DFT results

- Ti₄CuZn (space group P4/mmm, tetragonal): MACE-MPA-0 (machine-learned potential) lowest zone-centre optic mode frequency (negative when imaginary) 101.2 cm^-1
- KAuS (space group Pnma, orthorhombic): hybrid DFT (HSE06) atomic volume 32.6 Å³/atom [observed: KAuS (Cmcm): volume = 26.89 Å³/atom (diffraction)]